DFT results

| Formula | Space group | System | measured | Theory | Remark | Calculated bandgap [eV] |
|---|---|---|---|---|---|---|
| ScGe2SbS5 | P3m1 | - | - | HSE06 | - | 1.18 |
| BaSnPCl | R3m | sheet, 1 layer | - | HSE06 | - | 1.76 |
| Ga2AlAs3 | Imm2 | (010) facet, 6.0 Å thick film | - | GLLB-SC | - | 0.85 |
| CrFeS2 | P-3m1 | - | - | RPBE | - | 0.00 |
| Rb2ClI | P4/mmm | (110) surface, 14.6 Å film | - | PBEsol | - | 3.50 |
| PdNiGeSi | Pmn21 | (100) facet, 6.7 Å thick film | - | PBE | - | 0.00 |
| TaVO5 | P21/m | (010) facet, 7.4 Å thick film | - | PBEsol | - | 1.68 |
| Mg3Zn2CdS3Se3 | P31m | - | - | HSE06@PBE | - | 2.83 |
| clinobisvanite (BiVO4) | - | - | - | HSE03 | - | 1.61 |
| MnNiCl4 | - | two-dimensional structure | - | revPBE | - | 0.82 |
| AgGaTe2 | I-42d | - | band gap = 1.32 eV | PBE0@PBE | - | 1.56 |
| SrBiS2F | P4/nmm | sheet, 2 layers | SrBiS2F (P4/nmm): optical gap = 1.07 eV (at an unstated temperature, by optical absorption, on a powder) | r2SCAN+rVV10 | - | 0.89 |
| In2Ga4P3As3 | Cm | - | - | PBEsol0 | - | 1.90 |
| K4HgAsP | R3m | - | - | GW (G₀W₀@PBE) | - | 1.71 |
| ordered LiTa0.5Nb0.5O3 | R-3 | (11-20) facet, 10.4 Å thick film | - | MS2 | doubtful: the cells may differ in a second way, such as a distortion that only some of them made, so their differences needn't come from the stated change | 3.37 |
| chalcopyrite AgGaS2 | - | (110) facet, 10.0 Å thick film | bulk AgGaS2 (chalcopyrite, I-42d): band gap = 2.69 eV (300 K, direct) | HSE06@PBE | - | 2.80 |
| L12 MnPt3 | - | (111) facet, 9.1 Å thick film | - | PBEsol | - | 0.00 |
| half-Heusler ZrCoSb | F-43m | - | - | rSCAN | - | 1.19 |
| 4H-SiC | P63mc | (10-10) surface, 10.7 Å film, hydrogen-capped | bulk SiC (4H, P63mc): band gap = 3.26 eV (300 K) | HSE06 | - | 3.60 |
| ordered Cd0.75Zn0.25Se | Cm | (010) facet, 10.5 Å thick film | - | PBEsol | - | 1.45 |
| MgZnSiGeO6 | R3 | - | - | PBE | - | 3.44 |
| β-Cu2HgI4 | I-42m | - | Cu2HgI4 (I-42m): band gap = 1.96 eV (film, optical measurement) | HSE06 | - | 1.70 |
| ordered Zr0.5Ti0.5O2 | Pc | - | Zr0.5Ti0.5O2 (alloy, Pbcn): band gap = 3.65 eV (diffuse reflectance at room temperature) | GW (G₀W₀@PBE) | - | 4.56 |
| Mo3CrN4 | P-6m2 | - | - | PBE | doubtful | 0.00 |